K₂InCl₃ [Immm, #71]
functional: HSE06
Hill-averaged shear modulus GH: 8.17 GPa
Young's modulus (Voigt–Reuss–Hill average): 21.26 GPa
VRH Poisson's ratio: 0.300
longitudinal sound velocity vl (polycrystalline): 3.356 km/s
vt (polycrystal): 1.793 km/s
Debye temperature from elastic constants: 186.7 K

CeSi₂ [I4₁/amd, #141]
functional: PBEsol
calculated Eg: 0.00 eV
expt.: band gap 0 eV (a metal, no gap)

(10-10)-oriented HfIrIn surface [P-62m, #189], 8.8 Å thick layer
functional: HSEsol
DOS within ~0.2 eV of EF: 0.203 states/eV per atom

RhCu2Zn5 [C2/m], neutral Zn-on-Rh antisite, 32-atom cell
functional: r2SCAN
average nearest-neighbor outward relaxation at the defect site: 0.027 angstrom
maximum host-atom displacement Δr_max: 0.041 angstrom